PBEsol gives Rh₃Sc₃Ge₂Si in P6̄2m a lowest optical phonon at the zone centre (negative if imaginary) of 73.76 cm⁻¹.
PBEsol predicts that NbTl₂FrS₄ in I4̄2m (-1.6% uniaxial strain along [110]) has a lowest optical phonon at the zone centre (negative if imaginary) of 24.57 cm⁻¹, a mean electronic relative permittivity of 5.849 and a long-wavelength refractive index (mean over directions) of 2.418.
mBEEF predicts that NiPd₂Sc₃ in P4/mmm has a volume of 17.2 Å³/atom.
r²SCAN+D3(BJ) predicts that SnTiS₄ in P3̄m1 (+2.25% biaxial strain in the (0001) plane) has a strain normal to the (0001) plane of -1.486 %.
PBEsol+DMFT predicts that MoTaSi in Fmmm has a largest lasting moment of a d shell in the paramagnet of 0.144 μB, a largest instantaneous moment of a d shell of 1.767 μB and a mass enhancement of the quasiparticles of 1.075.
BEEF-vdW gives AlNaSe₂ in P3̄m1 a volume of 21.6 Å³/atom. Experiment gives AlNaSe2 (C2/c) a volume of 24.88 Å³/atom (diffraction).
r²SCAN predicts that CuMo₂C in P6₃/mmc has a formation energy of 0.13 eV/atom.
OFR2 gives Y₃SbBi₂ in P3̄m1 a density of states within about 0.2 eV of the Fermi level of 0.132 states/eV per atom.
r²SCAN gives PtLa in Cmcm a volume of 25.3 Å³/atom.
PBEsol gives Ba₄TeO₃ in Pm3̄m a volume of 27.8 Å³/atom.
r²SCAN predicts that Ga₂InCo₃Sc₆ in Cmmm (remark: doubtful) has a formation energy of -0.52 eV/atom.
r²SCAN gives GaB₂N₃ in P3m1 a volume of 7.6 Å³/atom.
PET-OMat-S (machine-learned potential) gives CrSc₂N₃ in C2/m a shear modulus (Hill average) of 137.6 GPa, a Young's modulus (Hill average) of 335.7 GPa, a Poisson's ratio (Hill average) of 0.220, a longitudinal speed of sound in a polycrystal of 8.982 km/s, a transverse speed of sound in a polycrystal of 5.383 km/s and an elastic Debye temperature of 804.2 K.
vdW-DF2 predicts that GaTi₂C in R3m has a volume of 14.6 Å³/atom.
HSE06 gives kesterite SnZnAgCuS₄ a density of 4.631 g/cm³, a mean distance to the nearest neighbour of 2.385 Å, a lattice constant a of 5.591 Å, a lattice constant c of 11.10 Å, a mean distance from Cu to its 4 nearest neighbours of 2.357 Å and a mean distance from Ag to its 4 nearest neighbours of 2.539 Å.
vdW-DF3-opt2 predicts that In₂Sc₃Y₂N₇ in R3m (remark: doubtful: it includes the strain energy of another functional's geometry) has a formation energy of -1.41 eV/atom.